Compound  Space group  System  Method  Remark  Result  measured
FeCo8Se4S4  I4/mmm, #139  -  r²SCAN  doubtful: it includes the strain energy of another functional's geometry  heat of formation -0.27 eV per atom  -
Ti2GaC MAX phase  -  V_Ga^{0}, supercell of 32 atoms  PBEsol  -  mean outward relaxation of the nearest neighbours around the defect 0.002 angstrom; maximum host-atom displacement 0.038 angstrom  -
strontium copper antimonide (SrCu2Sb2)  P4/nmm, #129  V_Cu^{0} (4-fold site), 30-atom cell, μi = μi(pure element)  PET-OMAD-S (machine-learned potential)  -  defect formation energy 0.25 eV  -
vacancy-ordered double perovskite Rb2SnCl6  -  -  PBE+D3  -  calculated Eg 2.47 eV  optical gap 4.42 eV (powder, diffuse reflectance)